{"formula": "MgZnO2", "sg": "P4/mmm", "case": "at 15 GPa", "xc": "r2SCAN", "average volume per atom [Å^3/atom]": 8.9}
{"formula": "CaV2O6", "sg": "C2/m, monoclinic", "xc": "PBEsol+U", "average volume per atom [Å^3/atom]": 13.9}
{"formula": "ordered Ge0.5Si0.5C", "sg": "P-6m2, hexagonal", "case": "at 3 gigapascals", "xc": "LDA", "average volume per atom [Å^3/atom]": 13.3}
{"formula": "ZrAgGa2", "sg": "P4/mmm, tetragonal", "case": "at 6 gigapascals", "xc": "r2SCAN", "average volume per atom [Å^3/atom]": 16.7}
{"formula": "Zr2ZnN", "sg": "Cmcm, orthorhombic", "xc": "PET-OMat-S (machine-learned potential)", "average volume per atom [Å^3/atom]": 15.7}
{"formula": "AlCu", "sg": "I41/amd, tetragonal", "xc": "SG4", "average volume per atom [Å^3/atom]": 13.2, "experimental value": "AlCu (C2/m): volume = 14.03 Å³/atom (diffraction)"}
{"formula": "CaSnO2S", "sg": "P4mm, tetragonal", "xc": "r2SCAN", "average volume per atom [Å^3/atom]": 17.2}
{"formula": "ordered Hf1.5Zr0.5CN", "sg": "Pmm2, orthorhombic", "xc": "BEEF-vdW", "average volume per atom [Å^3/atom]": 12.3}